At the DFT (PBEsol) level, R-phase BiFeO₃ (-1% biaxial strain in the (10-10) plane) shows a highest spin magnetic moment among all atomic sites of 3.503 Bohr magnetons, an energy difference ΔE with respect to the unstrained lattice of 0.991 meV per atom and an average of the two in-plane principal stresses (tension taken as positive) of -1.327 GPa. When BiFeO3 (R3c) is measured, the ordered moment is 3.9 μB (for Fe, give or take 0.2, including the spin that spreads onto neighbouring oxygen, at 5 K, by inelastic neutron scattering, on a single crystal).